formula	symmetry	case	lab value	functional	volume [Å3/atom]
rhombohedral H3Cu2O3Cl	R-3m, #166	+1.6% biaxial strain in the (10-10) plane	unstrained H3Cu2O3Cl (R-3m): volume = 10.50 Å³/atom (diffraction)	DFT-PBEsol	10.5
chalcopyrite CuGaTe2	I-42d, #122	-	-	DFT-PBEsol	26.8